Calculated properties

We ran DFT-r2SCAN on Pt7Ni5 in No. 25 (biaxial ε_∥ = +2%, (010) plane) and found that its calculated band gap is 0.00 eV.

We ran DFT-r2SCAN on Pd3Co in No. 194 and found that its DOS near E_F (about ±0.2 eV) is 1.077 states/eV per atom, its near-E_F spin polarization is -74.03 % and its max. atomic spin moment m_s is 2.306 μB. Experimentally, Pd3Co (alloy, Fm-3m) has an ordered moment of 2 μB (for Co, neutron diffuse scattering).

We ran PBEsol+DMFT on LuMn6Se8 in No. 225 (ε_[111] = +1%, uniaxial) (remark: not the ground state) and found that its calculated band gap is 0.00 eV.

We ran OFR2 on Mg2Sc2Nb in No. 139 and found that its volume is 21.5 A^3/atom.